Calculated properties

evGW0 run on cadmium thiogallate (CdGa2S4), using the r²SCAN-relaxed structure finished: calculated least direct gap = 3.88 eV; vs expt.: smallest direct gap = 3.25 eV (thiogallate, 300 K, forbidden transition, optical)
PBE0 run on GdB6 (Pm-3m) finished: lattice constant a = 4.092 Å; vs expt.: a = 4.108 Å (cubic, CsCl type)
PET-OMat, Reuss's bound at 300 K, on a structure that the potential relaxed and DFT didn't run on beta-CoAl finished: bulk modulus = 168 GPa; vs expt.: bulk modulus = 162 GPa (CsCl type)
r2SCAN0 run on CuCd(SeO3)2 (P2_1/c) finished: calculated least direct gap = 5.39 eV
B3LYP run on cubic perovskite LiBaF3 finished: electronic permittivity = 2.39
PET-OMat (a learned potential that was trained on PBE), at its own relaxed structure and not DFT's run on cubic SrTiO3 finished: formation energy = -3.1 eV per atom; vs expt.: formation enthalpy = -1672.4 kJ/mol (298 K)
revPBE run on Cs2MgGe3Se8 (P2_12_12_1) (remark: it relaxed far from the starting structure) finished: volume = 39 Å³ per atom; vs expt.: volume = 30.95 Å³/atom (293 K, diffraction)
HSE06 run on 9R-BaRuO3 (R-3m) finished: calculated band gap = 0.4 eV
PBE+U run on RbCoF3 (Pm-3m) (remark: the highest of several) finished: LO phonon at Γ = 427 cm⁻¹
r2SCAN+rVV10 run on hexagonal La2O2S (P-3m1) finished: volume = 20 Å³ per atom; vs expt.: volume = 19.70 Å³/atom (diffraction)
HSE06+D3 run on NaH3Se2O6 (P2_1/c) finished: formation energy = -1.1 eV per atom; vs expt.: formation enthalpy = -1316.6 kJ/mol, or -1.1372 eV/atom (single crystal, 298.15 K, solution/reaction calorimetry)
PBE run on beta-pyrochlore CsOs2O6 finished: formation energy = -1.2 eV per atom
BLYP run on alpha-Mn2O3 (Pbca) finished: calculated least direct gap = 0.29 eV; vs expt.: Mn2O3 (ζ, perovskite, P-1): band gap = 0.45 eV (direct)
PBEsol run on Eu2W3O12 (C2/c) finished: spin moment of Eu = 5.97 μB
r2SCAN0 run on CaCu5-type LaNi5 (P6/mmm) finished: spin moment of Ni = 0.94 μB
MS2 run on Cs2HfF6 (P-3m1) finished: calculated band gap = 7.9 eV
PET-OMAD, harmonic, on a structure that the potential relaxed and DFT didn't run on 2H-SnS2 (P-3m1) (remark: without LO-TO splitting) finished: highest zone-center phonon = 334 cm⁻¹; vs expt.: highest zone-centre phonon = 339 cm⁻¹ (single crystal, room-temperature far-infrared reflectivity)
r2SCAN+rVV10 run on wurtzite BeO (P6_3mc) finished: volume = 7 Å³ per atom; vs expt.: volume = 6.90 Å³/atom (diffraction)
AM05 run on skutterudite PrRu4P12 finished: lattice constant a = 8.009 Å; vs expt.: a = 8.052 Å (filled skutterudite)
HSE06 run on Ti2AlN (P6_3/mmc) finished: bulk modulus = 176 GPa; vs expt.: bulk modulus = 169 GPa (powder, synchrotron X-ray diffraction in a diamond anvil cell to about 50 GPa)
PBEsol run on α′-Ga2S3 (Cc) (remark: the highest of several in any direction) finished: LO phonon at Γ = 419 cm⁻¹; vs expt.: Ga2S3 (γ, F-43m): zone-centre LO phonon = 10.8 THz (298 K, infrared reflectivity)
PBE+D3 run on Be3Al2Si6O18 (P6/mcc) finished: elastic constant C33 = 268 GPa, elastic constant C44 = 60.1 GPa, elastic constant C66 = 83.1 GPa; vs expt.: C33 = 280 GPa (beryl), C44 = 65.3 GPa (beryl, single crystal, 298 K), C66 = 97.25 GPa (beryl)
r2SCAN+D4 run on C16 Zr2Ni finished: longitudinal speed of sound = 4.50 km/s, transverse speed of sound = 1.57 km/s, Debye temperature = 192 K; vs expt.: longitudinal speed of sound = 4.3 km/s (tetragonal CuAl2-type, 300 K, ultrasonic sound velocity), transverse speed of sound = 1.801 km/s (tetragonal CuAl2-type, 300 K, ultrasonic sound velocity), Debye temperature = 216 K (CuAl2 type)
r2SCAN+D4 run on B2 RuAl finished: formation energy = -0.7 eV per atom; vs expt.: formation enthalpy = -0.64 eV/atom